DFT results

Formula & Symmetry & Case & Method & Remark & V/N [Å³/atom] & experiment \\
\hline
tetragonal ZrNi6Al & P4/mmm, #123 & under biaxial strain of -1.5% in the (110) plane & DFT (PBEsol) & - & 11.5 & - \\
tetragonal Mg2Y3Hf & P4/mmm, #123 & - & rMS-RPBEl & - & 28.0 & - \\
Mg2SiO4 & I-42d & at 1.5 GPa & DFT-LDA & - & 10.4 & Mg2SiO4 (Pnma) at ambient pressure: volume = 10.37 Å³/atom (diffraction) \\
tetragonal Al5P2As3 & I-4m2, #119 & - & PET-OMat-S (machine-learned potential) & - & 22.4 & - \\
tetragonal Sm2ZnGa & P4/mmm, #123 & - & HSE06 hybrid DFT & - & 24.6 & - \\
tetragonal YAuP2 & I-4m2, #119 & - & SOGGA11 & - & 20.2 & - \\
InSb-I & - & - & HSE06 hybrid DFT & - & 35.1 & volume = 33.85 Å³/atom (diffraction) \\
delafossite ScCuO2 & R-3m, #166 & uniaxial [0001] strain of -1.2% & vdW-DF-cx & - & 12.7 & unstrained ScCuO2 (R-3m): volume = 12.75 Å³/atom (diffraction) \\
cubic ZrNbMoIr & F-43m, #216 & - & optB88-vdW & - & 17.2 & - \\
CsCl-type SrO & - & - & r2SCAN0 & - & 14.8 & SrO (Fm-3m): volume = 17.18 Å³/atom (diffraction) \\
In7P4As3 & R3m & - & r2SCAN meta-GGA & - & 26.9 & - \\
TiN2O6F2 & P-3 & - & rVV10 & - & 11.2 & - \\
Al2Ga2P3As & P3m1 & - & DFT (PBEsol) & - & 20.9 & - \\
PbSn2ZnS4 & Cm & -3% biaxial strain in the (100) plane & HSE06 hybrid DFT & - & 25.1 & - \\
Sn3GeSe4 & Cm & at 0.5 GPa & DFT (PBEsol) & - & 29.6 & - \\
calcite-type SrCO3 & R-3c & - & HSE06 hybrid DFT & - & 14.6 & SrCO3 (Pnma): volume = 12.84 Å³/atom (diffraction) \\
rhombohedral Pb2Sn2S3Se & R-3m, #166 & uniaxial [0001] strain of -3% & r2SCAN meta-GGA & - & 26.0 & - \\
orthorhombic Sr2OIBr & Ima2, #46 & under biaxial strain of +1.5% in the (100) plane & HSE06 hybrid DFT & - & 31.4 & - \\
triclinic Ta4W4TiRu & P-1, #2 & - & PET-OMat-S (machine-learned potential) & - & 16.7 & - \\
Al3NPSb & Cm & - & DFT (PBEsol) & doubtful: it relaxed to a cell whose proportions differ from the given one's by over 8% & 18.2 & - \\
trigonal Hg2Zn4Se3Te3 & P3m1, #156 & - & PET-OMAD-S (machine-learned potential) & - & 27.2 & - \\
tetragonal Co2TaSi3 & P-4m2, #115 & - & DFT (PBEsol) & - & 13.7 & - \\
rhombohedral Ge3Si5 & R3m, #160 & - & DFT-LDA & - & 20.8 & - \\
orthorhombic ZrPtNiCu & Pmmm, #47 & - & HSE03 & - & 14.6 & - \\
tetragonal Ti3Zn2Si & P4/mmm, #123 & - & vdW-DF3-opt2 & - & 14.7 & - \\
MgZnCd5Te7 & Cm & at 4 GPa & HSE06 hybrid DFT & - & 31.4 & - \\
tetragonal LaSc2InN & P4/mmm, #123 & - & DFT (PBEsol) & - & 20.5 & - \\
cubic Zr6CuSn & Pm-3, #200 & - & HSE06 hybrid DFT & - & 21.2 & - \\
orthorhombic SnSi3O8 & Immm, #71 & - & PET-OMat-S (machine-learned potential) & - & 9.2 & - \\
Hf3N2 & C2/m & - & SCAN+rVV10 & - & 13.5 & - \\
rhombohedral In5NAs3Sb & R3m, #160 & at 0.5 GPa & r2SCAN meta-GGA & - & 26.7 & - \\
trigonal V2TeSe3 & P-3m1, #164 & - & HSE06+D3(BJ) & - & 20.1 & - \\